L10 CoNi (110), 10.3 Å thick film; DFT-PBEsol; density of states within about 0.2 eV of the Fermi energy 1.272 states/eV per atom; degree of spin polarisation around EF -77.56 %; maximum local spin moment 1.885 μB
Cs₂Mg₂Br₃I₃ (#187); BLYP+D3; formation energy -2.10 eV/atom
GaAl₃P₃As (#160), neutral vacant phosphorus site (next to 1 Al and 3 Ga), 32-atom simulation cell, with respect to the elemental phases; optB88-vdW (remark: doubtful: it includes the strain energy of another functional's geometry); formation energy E_f 2.85 eV
RbTiPBr2 (P-6m2); PET-OMat-S (machine-learned potential); lowest ω_opt(Γ) (< 0 if imaginary) 65.77 cm⁻¹
MgZnSSe (#156); HSEsol; calculated min. direct gap 2.852 eV
Sn2SiGe3 (P3m1), neutral Si vacancy (next to 4 Sn), 36-atom cell, from the pure elements; AM05 (remark: doubtful: it includes the strain energy of another functional's geometry); formation energy E_f 1.00 eV
MgGeN₂ (11-20) (#156), 6.4 Å thick film; DFT-PBEsol; conduction band minimum below the vacuum level 3.97 eV
Ga2AlP2As (P3m1); PET-OMAD-S (machine-learned potential); bulk modulus B 74 GPa
zinc-blende SiC; DFT-PBEsol; V/N 10.4 Å3/atom; vs measured: volume = 10.35 Å³/atom (diffraction)
WMo₂S₆ (#8), 2D sheet, 2 layers thick; HSE06@PBE; calculated Eg 1.82 eV
ScGaAlN₃ (010) (#44), 8.8 Å thick film; DFT-PBE; conduction band minimum below the vacuum level 2.58 eV
Nb₂Mo₃ (100) (#12), 13.0 Å thick film; SevenNet-0 (machine-learned potential); surface energy 2.85 J m⁻²
scheelite-type PbMoO₄, neutral native molybdenum interstitial, 24-atom simulation cell, with respect to the elemental phases; revTPSS (remark: doubtful: it includes the strain energy of another functional's geometry); formation energy E_f 2.05 eV
Ga3Al3P4As2 (Pmm2), Ge substituting for As (site 2 of 2), 1 in 4; DFT-PBE; a-axis lattice constant 3.921 Å; length of lattice vector b 3.923 Å; unit-cell edge length c 17.03 Å; doped-site bond distance d_avg, averaged over the 4 nearest neighbours 2.481 Å; change in cell volume per atom 0.329 %
HfSSe, 2D sheet; DFT-PBE; conduction band minimum below the vacuum level 4.94 eV
NaH₆Al₃Se₂O₁₄ (#166), neutral vacant oxygen site (2-fold site), 26-atom simulation cell, with respect to the elemental phases; DFT-PBEsol; formation energy E_f 1.15 eV
4H-SnS₂ (#186), 2D sheet, 1-layer-thick film; RPBE+D3; ionization potential (IP) 6.70 eV; vs measured: SnS2 (P-3m1): ionisation energy = 6.44 eV (single crystal, 300 K, slight surface contamination, possible band bending, XPS)
HfWO₄ (#7), nitrogen atom occupying an oxygen lattice site (site 4 of 4), substitution level 1/16; DFT-r2SCAN; density of states within about 0.4 eV of the Fermi energy 0.348 states/eV per atom
InAs, neutral vacant indium site, supercell size: 32 atoms; DFT-HSE06; total spin moment ms of the cell 3 μB; maximum local spin moment 0.214 μB
AlB₂N₂P (#44); DFT-r2SCAN; density of states within about 0.2 eV of the Fermi energy 0.169 states/eV per atom
orthorhombic PtSi, gallium atom occupying a silicon lattice site, 6.25% Ga-doped; DFT-PBEsol; density of states within about 0.4 eV of the Fermi energy 0.227 states/eV per atom
chalcopyrite AgInS₂ (110), 6.3 Å thick film; HSE06@PBE; calculated Eg 2.46 eV; vs measured: bulk AgInS2 (chalcopyrite, I-42d): band gap = 1.9 eV (298 K, low-temperature form)
CsAgF₃ (100) (#140), 9.5 Å thick film; DFT-r2SCAN; WF 6.42 eV
Sr₂Pb₂As₃Cl₃ (#8); DFT-PBE; V/N 29.3 Å3/atom